DFT results

DFT (r2SCAN) gives LaYPd$_2$Ga$_2$ [No. 164] an absorption cross section per particle volume (C$_{abs}$/V) for a small sphere immersed in water, 400 to 700 nm of 26 μm²/μm³ and an absorption cross section per particle volume (C$_{abs}$/V) for a small sphere immersed in water, 700 to 1350 nm of 5.8 μm²/μm³. DFT (r2SCAN) gives HfZrTi$_2$N$_4$ [No. 10] an enthalpy of formation of -1.89 eV/atom. r2SCAN+rVV10 predicts that C$_{12}$H$_{24}$Cl$_2$CuMn$_2$N$_4$O$_8$ [No. 2] has a distance to the convex hull of 115 meV/atom, an atomisation energy per atom of 4.46 eV/atom and a D$_{calc}$ of 1.97 g cm⁻³. DFT (r2SCAN) predicts that MnRu$_6$Si$_5$ [No. 65] has a Mn-site V$_{zz}$ of -0.97 ×10²¹ V/m², a (V$_{xx}$ − V$_{yy}$)/V$_{zz}$ at the Mn site of 0.31, a magnitude of C$_Q$(Mn) of 7.76 MHz and a highest Mn NQR frequency of 2.29 MHz. DFT (r2SCAN) gives CaAgInF$_6$ [No. 102] an average Bader volume of Ag of 20.4 Å^3, an average Bader volume of Ca of 12.1 Å^3, an average Bader volume of In of 11.3 Å^3 and an average Bader volume of F of 16.4 Å^3. DFT (r2SCAN) predicts that Au8Ge3Bi3 [C2/m] has an avg. Bader charge (Au) of -0.45 e, an avg. Bader charge (Ge) of 0.51 e and an avg. Bader charge (Bi) of 0.70 e. When CsPbBr3 (Pnma) is measured, the hole mass is 0.24 m_e (single crystal, angle-resolved photoelectron spectroscopy). r2SCAN+rVV10 predicts that cubic CsPbBr$_3$ has an electron effective mass m$_n$* (density of states) of 0.81 m₀, an effective conduction band density of states (300 K) of 1.8e+19 cm^-3, an energy distance from the lowest conduction band to the next of 0.00 eV, an effective mass of holes of 0.17 m₀, a density of states effective mass of holes of 0.17 m₀ and an effective density of states in the valence band at 300 K of 1.7e+18 cm^-3. r2SCAN+rVV10 shifted to the HSE06 gap predicts that NaAlTeS [No. 9] has a long-wavelength refractive index of 2.23, a clamped-ion dielectric permittivity ε(∞) of 4.97, an index of refraction n for 589 nm light of 2.35, a Δn(λ → ∞) of 0.143, a Δn at 589 nm of 0.181 and an Abbe no. of 14. hybrid DFT (HSE06) predicts that Y2RuO6 [P21/c] has a computed minimum direct band gap of 1.34 eV. DFT (r2SCAN) gives LaPdZn2 [Cmcm] (remark: metallic, and in good metals electrons carry most of the heat) a K/G of 3.89, a P-wave velocity V$_P$ of 3.62 km s⁻¹, a shear wave velocity of 1.58 km s⁻¹, an average acoustic velocity of 1.79 km s⁻¹, a characteristic Debye temperature Θ of 197 K and a minimum lattice thermal conductivity of 0.51 W/(m·K). DFT (r2SCAN) gives Mg$_2$Cu$_4$Zn$_3$ [No. 12] an average Bader volume of Mg of 5.6 Å^3, an average Bader volume of Cu of 16.2 Å^3 and an average Bader volume of Zn of 16.0 Å^3. r2SCAN + SOC predicts that CsH$_3$P$_2$O$_6$ [No. 2] has an E$_g$ (r2SCAN+SOC) of 6.37 eV.